Computed values

* Pa2GeSe (space group I4_1/amd, tetragonal), (100) facet: r²SCAN+rVV10 WF 3.41 eV
* pseudowollastonite-type YSiO2N (space group C2/c, monoclinic): DFT-r2SCAN crystallographic density D_x 4.18 g/cm^3, energy above the lowest-energy combination of other phases 0 meV per atom, atomization energy per atom 6.73 eV/atom
* RbLiSn2 (space group P-1): r²SCAN+rVV10 G 7 GPa, Young's modulus of elasticity 18 GPa
* Mg2HfTiPd4Cd2 (space group C2/m, monoclinic), (100) facet, sites: 2: RPA, on RPBE's structures E_ads(H) from the RPA -0.22 eV
* Zr7Nb2N9 (space group Fm-3m): DFT-r2SCAN bulk modulus 274 GPa
* Li3Zr2Ir4Te12 (space group P2/m, monoclinic): r²SCAN+D4 E_f -0.65 eV/atom
* Sr3PbSe4 (space group Cmmm, orthorhombic), As_{Se} defect: the study of a defect (r²SCAN+rVV10, against HSE06's band edges, with one trapped carrier's self-interaction removed) defect formation energy at mid-gap under the most favorable growth conditions 0.75 eV
* Al2SiS2 (space group P-3m1, trigonal), (01-14) facet: r²SCAN+D4 (remark: perhaps lowered by a distortion) surface formation energy 0.99 J/m2
* La5Ni3Ga2Si3BrF (space group R3m, rhombohedral): DFT-r2SCAN (remark: the magnetic order is undecided) max. atomic moment 0.10 Bohr magnetons, magnetization 0.00 T, magnitude of the spin polarization at the Fermi level 4 %, energy by which FM order is favored over the best competing order 1 meV per magnetic atom
* yttrium hypocarbide electride: r²SCAN+rVV10 G 33 GPa, Young's modulus of elasticity 86 GPa
* Ba3PtO4 (space group P-1): DFT-r2SCAN net magnetization 0.00 Bohr magnetons per atom
* Hf3ZrO8 (space group I-42m, tetragonal), (001) facet, slab: large: the study of adsorption in HSE06 (starting from r²SCAN's structures) (remark: on one of two sides that nearly tie) energy of fluorine adsorption with the Heyd–Scuseria–Ernzerhof (HSE06) functional 1.40 eV
* Cs8W3TeO16 (space group Pm, monoclinic): DFT-HSE06 computed smallest direct band-gap energy E_g,dir 5.24 eV, computed E_gap with SO coupling 5.25 eV
* Ag2HgGeSeS3 (space group Cm, monoclinic): DFT-r2SCAN average volume per atom 23.9 Å³ per atom
* SrGdScZrS6 (space group Pmc21): DFT-r2SCAN E_f -2.13 eV/atom
* cesium monosilicide (CsSi) (space group P4_2/nmc, tetragonal): r²SCAN+rVV10 average volume per atom 38.0 Å³ per atom [lab value: CsSi (P-43n): volume = 38.53 Å³/atom (293 K, diffraction)]
* YSc(BO3)2 (space group R-3, rhombohedral): DFT-r2SCAN net magnetization 0.00 Bohr magnetons per atom
* MgWSiO6 (space group P312, trigonal): DFT-r2SCAN electronic contribution to the dielectric constant from r2SCAN 4.98
* Mo2S7 (space group P3m1, trigonal): DD-r²SCANH with spin-orbit coupling computed energy band gap 1.46 eV
* RbNbTeO6 (space group Ima2), neutral O vacancy: DFT-r2SCAN vacancy-induced change in total magnetic moment 0.00 Bohr magnetons
* Li2In5As3Te4 (space group Cmc2_1, orthorhombic): DFT-HSE06 computed energy band gap 1.09 eV
* K16CoMo7O32 (space group Pm), element: O: r²SCAN+U formation energy of a surface O vacancy -0.05 eV
* K3Sc3PoSe5 (space group P2_1/m, monoclinic): DFT-r2SCAN crystallographic density D_x 4.31 g/cm^3, energy above the lowest-energy combination of other phases 14 meV per atom, atomization energy per atom 4.21 eV/atom
* distrontium stannate (Sr2SnO4) (space group Pbam, orthorhombic), (011) facet: DFT-r2SCAN surface formation energy 0.97 J/m2